Computed values

We ran r2SCAN on Hf9Co11 (I4/m) and found that its mass density is 12.72 g/cm3, its mean nearest-neighbor separation is 2.577 Å, its unit-cell edge length a is 9.481 Å, its c-axis lattice parameter is 6.548 Å and its mean distance between the Co site and its first-shell neighbors is 2.724 Å.
When rhombohedral Ge3 S1 Se4 Sn2 (No. 160) (ε$_{biax}$ = +1.2% in the (10-10) plane) is calculated with r2SCAN, the volume is 25 A^3/atom.
We ran SCAN on rhombohedral Ag3 Nb1 Se3 Te1 (No. 160) and found that its calculated minimum direct band gap is 1.859 eV.
When CoPt3Al2 (P4mm) (on the lattice of CoNi3Al2) is calculated with optB88-vdW, the mean density of states in a window of roughly ±0.2 eV centred on E$_F$ is 0.667 states/eV per atom.
When Zn4GaAlO7 (P63/mmc) (on the lattice of Zn4InAlO7) is calculated with PBEsol, the calculated minimum direct band gap is 1.067 eV.
When rhombohedral Bi2 Pb1 S4 (No. 166) (ε$_{biax}$ = -2% in the (0001) plane) is calculated with vdW-DF-C09, the energy relative to the unstrained structure is 6.077 meV/atom and the average in-plane stress (tensile positive) is -1.925 GPa.
We ran r2SCAN on monoclinic Be4 Cd1 S1 Te6 Zn2 (No. 8) (remark: doubtful) and found that its m$_h$* (harmonic average over directions) is 0.355 m0.
When tetragonal Ge2 Ir1 Ni2 Ti1 (No. 99) is calculated with PET-OMat-S (machine-learned potential), the lowest optical phonon frequency at Γ (imaginary shown as negative) is 73.50 cm^-1.
We ran PBEsol on Sr2Rh4NiP3 (P-4m2) (+2% biaxial strain in the (100) plane) and found that its net magnetization is 0.0 μB/atom.
When monoclinic Hg1 Mg2 Se2 Te1 (No. 8) is calculated with PBEsol, the ΔH$_f$ is -0.8 eV per atom.
When tetragonal B7 N1 P6 (No. 119) is calculated with HSE06, the calculated band gap is 1.3 eV.
We ran HSE06+BSE on monoclinic Lu1 Nb1 O4 (No. 13) (remark: doubtful) and found that its E$_b$^exc of the direct-exciton ground state is 1.160 eV, its lowest dipole-allowed exciton energy is 4.596 eV and its refractive index at λ = 589 nm from the Bethe–Salpeter equation is 2.207.
When rhombohedral Cd3 Mg1 S2 Te2 (No. 160) is calculated with r2SCAN, the volume is 30 A^3/atom.
We ran HSE12s on tetragonal Al8 Cu1 (No. 139) and found that its volume is 16 A^3/atom.
When tetragonal Al5 Rh1 Zr1 (No. 123) (-2.4% biaxial strain in (100), no Poisson relaxation) is calculated with HSE06, the calculated band gap is 0.0 eV.
We ran optB88-vdW on trigonal Hg2 Mg4 S1 Te5 (No. 156) (under an applied pressure of 3 GPa) and found that its mean density of states in a window of roughly ±0.4 eV centred on E$_F$ is 0.333 states/eV per atom.
We ran PBEsol on Co3Ag4Cu5 (P3m1) and found that its ΔH$_f$ is 0.2 eV per atom.
When trigonal Cs2 F6 Re1 (No. 164) is calculated with OFR2, the largest local spin magnetic moment μ$_{spin}$ is 2.506 Bohr magnetons.
We ran GFN1-xTB (tight binding) on Ti3O (R32) (at 6 GPa) and found that its mean density of states in a window of roughly ±0.4 eV centred on E$_F$ is 2.951 states/eV per atom.
We ran PBEsol on TaNi7 (Fm-3m) (+3% uniaxial strain along [110]) and found that its mean density of states in a window of roughly ±0.2 eV centred on E$_F$ is 1.271 states/eV per atom, its near-E$_F$ spin polarization is -24.16 %, its largest local spin magnetic moment μ$_{spin}$ is 0.326 Bohr magnetons, its energy relative to the unstrained structure is 6.971 meV/atom and its applied uniaxial stress (σ > 0 for tension) is 6.368 GPa.
When trigonal N3 Nb1 Ta1 V1 (No. 156) (ε$_{biax}$ = +1.5% in the (0001) plane) is calculated with rev-vdW-DF2, the volume is 10 A^3/atom.
We ran r2SCAN on Heusler NbCo$_2$Al and found that its mean density of states in a window of roughly ±0.2 eV centred on E$_F$ is 0.210 states/eV per atom, its avg. Fermi velocity v$_F$ is 4.509 10⁵ m/s, its near-E$_F$ spin polarization is 99.98 % and its largest local spin magnetic moment μ$_{spin}$ is 1.181 Bohr magnetons. When it is measured, the ordered moment is 0.67 μB (for Co).
When trigonal Hf1 Pt2 Se5 Te1 (No. 156) (ε$_{biax}$ = -0.75% in the (0001) plane) is calculated with HSE12s+SOC, the calculated band gap is 0.0 eV.
We ran PBEsol on Hf2In2C (R-3m) and found that its volume is 19 A^3/atom.